DFT results

When zinc replacing magnesium (ZnMg) in MgRuSn4 (space group I4/mcm, tetragonal) (on 1 of 4 sublattice sites) is calculated with DFT-r2SCAN (remark: doubtful), the density of states within about 0.4 eV of the Fermi energy is 0.200 states/eV per atom.
When HFeSe2(010) (space group Pnnm, orthorhombic) (thickness t = 8.9 Å) is calculated with DFT-PBE, the extent of the slab's atomic coordinates along the surface normal is 8.601 Å and the minimum interatomic distance is 1.528 Å.
We ran PW91 on WMo(010) (space group Cmmm, orthorhombic) (thickness t = 9.0 Å) (remark: doubtful: it includes the strain energy of another functional's geometry) and found that its surface energy γ is 2.9 J m⁻².
We ran DFT (LDA) on arsenic replacing sulfur (AsS) (site 3 of 4) in NbW3S8 (space group Pmm2, orthorhombic) (on 1 of 16 sublattice sites) (remark: doubtful: it includes the strain energy of another functional's geometry) and found that its substitutional energy is 2.6 eV.
We ran revPBE on Sc2GaAlS6 (space group Cm, monoclinic) and found that its electron effective mass is 0.60 m₀.
We ran SevenNet-0 (machine-learned potential) on Sr2ZrTiO6 (space group Fm-3m) (remark: doubtful: the cell and its end members may not have kept one structure) and found that its energy relative to the composition-weighted average of SrTiO3 and SrZrO3 in their Pm-3m forms is 1.030 meV atom⁻¹.
When K3Na2Cl5(010) (space group Immm, orthorhombic) (thickness t = 12.1 Å) is calculated with DFT-PBEsol, the electron affinity χ is 1.3 eV.
We ran DFT-PBE on Fe5Ni (space group Cmmm, orthorhombic) and found that its bulk modulus B0 is 178 GPa.
When a sheet of Pt2SSe3 (space group Pm) (2 layers) is calculated with r²SCAN+D3(BJ), the cleavage energy Ecl is 0.5 J m⁻².
When ZnCdO2 (space group P4/mmm, tetragonal) is calculated with DFT-PBEsol, the shear sound speed (polycrystalline) is 2.673 km/s and the elastic-constant Debye temperature TD is 396.3 K.
When a neutral vacancy on the sulfur sublattice (VS) (next to 1 Cd, 2 Mg and 1 Zn) in MgCdZn2S4 (space group Pm, monoclinic) (32-atom supercell, elemental reference states) is calculated with DFT-PBE, the defect formation enthalpy ΔHf is 3.3 eV.
When Cs2TaCl6(111) (space group Fm-3m, cubic) (thickness t = 18.4 Å) is calculated with DFT-r2SCAN, the work function Φ is 3.2 eV.
We ran DFT-PBEsol on W2GeSi3(010) (space group Cmmm, orthorhombic) (thickness t = 7.9 Å) and found that its surface energy γ is 2.4 J m⁻².
We ran DFT-PBE on AgCuNiSn(110) (space group F-43m, cubic) (thickness t = 8.9 Å) and found that its work function Φ is 4.3 eV.
We ran DFT (LDA) on the (100) surface of Si2CGe (space group Pmn21) (5.0 Å film) and found that its average nearest-neighbor distance is 1.987 Å, its extent of the slab's atomic coordinates along the surface normal is 4.637 Å and its minimum interatomic distance is 1.810 Å.
When Hf2Zr2C3N (space group R-3m, rhombohedral) is calculated with r²SCAN+rVV10, the density of states within about 0.2 eV of the Fermi energy is 0.138 states/eV per atom.
When Rb6IBr5 (space group C2/m, monoclinic) is calculated with DFT-r2SCAN, the volume per atom is 37 Å^3/atom.
We ran DFT-PBE on Ba3Zn3P2TeO14 (space group P321, trigonal) and found that its a is 8.626 Å, its unit cell dimension c is 5.352 Å, its crystal density is 4.920 g cm⁻³, its average nearest-neighbor distance is 1.862 Å and its average distance between P and its 4 nearest neighbours is 1.560 Å. As measured, it has a = 8.474, c = 5.282 Å (293 K, diffraction).
We ran DFT-r2SCAN on O3-KCrS2(11-20) (thickness t = 3.6 Å) and found that its surface energy γ is 0.4 J m⁻².
We ran HSE03 on the (110) surface of AlN (space group F-43m) (6.2 Å film) and found that its calculated direct band gap is 3.632 eV. In the lab, AlN (F-43m) shows a smallest direct gap of 5.93 eV (film, spectroscopic ellipsometry).
When Sn2SbCl (space group R-3m, rhombohedral) is calculated with DFT-PBE, the volume per atom is 31 Å^3/atom.
When a nanosheet of 1T-PtSe2 (space group P-3m1, trigonal) (1L) is calculated with rev-vdW-DF2, the electron affinity χ is 4.4 eV.
We ran HSE06@PBE on a nanosheet of InGaS2 (space group R3m, rhombohedral) (3-layer) (remark: doubtful) and found that its electron affinity χ is 4.9 eV.
When ScAlN2(010) (space group Pmmn, orthorhombic) (thickness t = 6.5 Å) is calculated with DFT-HSE06, the ionization potential is 4.6 eV.
When vanadium replacing molybdenum in tetragonal Sr2ZnMoO6 (on 1 of 4 sublattice sites) is calculated with DFT-PBEsol, the maximum local spin moment is 0.082 μB.
We ran DFT-HSE06 on Tl2Ti2AsPSe10 (space group Cm, monoclinic) and found that its calculated band gap is 1.3 eV.
When nitrogen replacing carbon (NC) (site 1 of 2) in Si3CGe2 (space group Cm, monoclinic) (on 1 of 6 sublattice sites) is calculated with DFT-PBEsol, the density of states within about 0.4 eV of the Fermi energy is 0.132 states/eV per atom.
When a nanosheet of SnPtS2Se2 (space group Pm, monoclinic) (3-layer) is calculated with DFT-HSE06, the calculated band gap is 1.3 eV.
We ran DFT-PBEsol on sulfur replacing nitrogen (SN) in WC-type NbN (5.56% S substitution) and found that its density of states within about 0.4 eV of the Fermi energy is 0.114 states/eV per atom.
When Ta2Nb2AsP3 (space group C2, monoclinic) is calculated with DFT-PBE, the calculated HOMO-LUMO energy gap ΔEHL is 0.016 eV.
We ran DFT-r2SCAN on a neutral vacancy on the nitrogen sublattice (VN) in TiN (nitrogen-rich, 32 atoms/cell) and found that its defect formation enthalpy ΔHf is 3.2 eV.
We ran PBE0@PBE on a nanosheet of Hf3S4Se2 (space group C2/m, monoclinic) (2-layer) and found that its calculated direct band gap is 2.390 eV.